TiAl4 (I4/m) by mBEEF => density of states within about 0.2 eV of the Fermi level 0.605 states/eV per atom
TmMn$_2$Ge$_2$ (I4/mmm), (110) in-plane biaxial strain of -1.5% by HSE06 => density of states within about 0.2 eV of the Fermi level 0.327 states/eV per atom, spin polarisation near the Fermi level -15.25 %, largest spin moment on one atom 3.514 μB [lab value: unstrained TmMn2Ge2 (I4/mmm): ordered moment 6.63 μB (polycrystal, for Tm, 2 K, neutron powder diffraction)]
Ca2Pd6Ga (C2/m), -2% uniaxial strain along [100] by PBEsol => density of states within about 0.2 eV of the Fermi level 0.383 states/eV per atom, energy relative to the unstrained cell 2.615 meV/atom, uniaxial stress, positive in tension -2.397 GPa
NbRh$_3$ (P6$_3$/mmc) by HISS+SOC => density of states within about 0.2 eV of the Fermi level 0.447 states/eV per atom